Computed values

When a Ga₂Al₂PN₃(110) slab in Fmm2, no. 42 (11.9 Å film) is calculated with PBEsol, the E_vac − E_CBM is 3.6 eV.
When a scandium dopant on a niobium site in NbWS₄ in P-6m2, no. 187 (1 in 4) is calculated with r2SCAN (remark: doubtful: the average over energy may be far from the value at the Fermi level itself, and can even change the other way), the density of states within about 0.4 eV of the Fermi energy is 0.231 states/eV per atom.
When a neutral Cd vacancy in CdZnSSe in P3m1 (36-atom cell, from the pure elements) is calculated with revPBE (remark: doubtful: it includes the strain energy of another functional's geometry), the E_f is 3.0 eV.
When an In₂GaAs₃(010) slab in Imm2, no. 44 (12.6 Å film) is calculated with HSE06, the E_vac − E_CBM is 3.9 eV.
We ran r2SCAN on In₂Ga₆P₆SbAs in P1, no. 1 and found that its volume per atom is 23 Å^3/atom.
When a neutral Li vacancy (4-fold site) in α-LiH2N in I-4 (32-atom cell) is calculated with PBEsol, the average nearest-neighbor outward relaxation at the defect site is 0.132 angstrom and the maximum displacement of a host atom from its unrelaxed position is 0.417 angstrom.
When a nitrogen dopant on an oxygen site (site 5 of 5) in Pb₂HfSnO₆ in Amm2, no. 38 (8.33% N) is calculated with PBE, the total spin moment m_s of the cell is 1 μ_B and the largest on-site spin moment is 0.494 μ_B.
When the (0001) surface of α-quartz SiO2 in P3121 (9.1 Å film) is calculated with PBE (remark: doubtful: it includes the strain energy of another functional's geometry), the surface energy is 2.2 J m-2. In the lab, SiO2 (quartz, P3121) shows a mean surface energy of 0.78 J/m² (powder).
When antifluorite Li₂S is calculated with PET-MAD-S 1.6 (machine-learned potential), the volume per atom is 15 Å^3/atom. Measurements on it find a volume of 15.62 Å³/atom (diffraction).
When an isolated sheet of MoSeTe in R3m, no. 160 (1 layer) is calculated with rVV10 (remark: doubtful), the ionisation energy is 5.6 eV.
When a Fe₃Ge₂(11-20) slab in P-6m2, no. 187 (7.9 Å film) is calculated with r2SCAN, the calculated bandgap energy is 0.0 eV.
When a SnGe₂S₃(11-20) slab in P3m1, no. 156 (3.8 Å film) is calculated with PBEsol, the ionisation energy is 4.9 eV.
When WC-type NbN (under -0.5% of biaxial strain in the (0001) plane) is calculated with r2SCAN, the density of states within about 0.4 eV of the Fermi energy is 0.096 states/eV per atom.
When 2H epsilon-GaSe is calculated with MACE-MPA-0 (machine-learned potential) (remark: doubtful: it includes the strain energy of another functional's geometry), the E_f is -0.6 eV/atom. Measurements on GaSe (P-6m2) find a formation enthalpy of -159 kJ/mol (298 K).
We ran PBE on La₂AlGaSe₆ in R3, no. 146 and found that its ρ is 4.355 g/cm³, its mean distance to the closest neighbouring atom is 2.472 angstrom, its a is 7.131 angstrom, its unit-cell parameter c is 22.04 angstrom, its mean interatomic distance between gallium and its 3 nearest neighbouring atoms is 2.349 angstrom and its mean interatomic distance between aluminum and its 3 nearest neighbouring atoms is 2.323 angstrom.
When γ-P₃N₅ is calculated with PBE0@PBE, the calculated bandgap energy is 4.9 eV. Measurements on P3N5 (amorphous) find an optical gap of 5.1 eV (film, approximate value).
We ran LDA on B20 NiSi in P2₁3, no. 198 and found that its density of states within about 0.4 eV of the Fermi energy is 0.344 states/eV per atom.
We ran PBE on a beta-LiAsSe₂(010) slab (5.4 Å film) (remark: doubtful: it includes the strain energy of another functional's geometry) and found that its surface energy is 0.1 J m-2.
We ran PW91 on a L10 TiGa(101) slab (9.1 Å film) (remark: doubtful: it includes the strain energy of another functional's geometry) and found that its surface energy is 1.5 J m-2.
We ran vdW-DF-cx on TeSe₅ in C2, no. 5 (remark: doubtful: it relaxed to a cell whose proportions differ from the given one's by over 8%) and found that its E_f is 0.0 eV/atom.
When Sc₄Al₃Ru in Im-3m, no. 229 is calculated with PBE, the θ_D from elastic constants is 462.8 K.
We ran PBEsol on an AuCd-type MoPt(100) slab (4.5 Å film) and found that its work function is 4.9 eV.
We ran MACE-MPA-0 (machine-learned potential) on IrPd2Ni5Si8 in Pm and found that its E_f is -0.5 eV/atom.
When a PtTe(11-20) slab in R-3m, no. 166 (5.9 Å film) is calculated with vdW-DF-C09, the work function is 4.6 eV.
When the (100) surface of Cd2ZnS3 in C2 (6.0 Å film) is calculated with PBE, the ionisation energy is 5.9 eV.
We ran PBE on a Ga₂SbBi(11-20) slab in R3m, no. 160 (9.0 Å film) and found that its E_vac − E_CBM is 4.0 eV.
When an α-RbC₂N₃(010) slab (9.8 Å film) is calculated with PBEsol, the surface energy is 0.1 J m-2.
We ran r²SCAN+rVV10 on a lead dopant on a potassium site in KAlF₄ in I-4m2, no. 119 (1 in 8) and found that its substitution energy E_sub is 4.9 eV.
When a neutral Se vacancy (site 2 of 3) in WMoSSe3 in P3m1 (24-atom cell) is calculated with vdW-DF, the calculated largest spacing between adjacent energy levels near the Fermi level is 0.598 eV and the calculated HOMO-LUMO gap is 0.598 eV.
When a neutral indium vacancy defect in Cu₂InGaO₄ in Pmma, no. 51 (32-atom cell, from the pure elements) is calculated with r²SCAN+rVV10, the E_f is 6.3 eV.
We ran PBE on F substituting for O (site 1 of 2) in Mg2CdO3 in Immm (16.7% F) and found that its a is 2.988 angstrom, its lattice constant b is 5.143 angstrom, its unit-cell parameter c is 9.383 angstrom, its mean dopant–neighbour distance over the 6 closest atoms is 2.389 angstrom and its volume change per atom is 8.278 %.
We ran r2SCAN on a gold dopant on a platinum site in fluorite-type PtIn₂ (1 in 8) and found that its a is 6.429 angstrom, its mean dopant–neighbour distance over the 8 closest atoms is 2.838 angstrom and its volume change per atom is 0.866 %.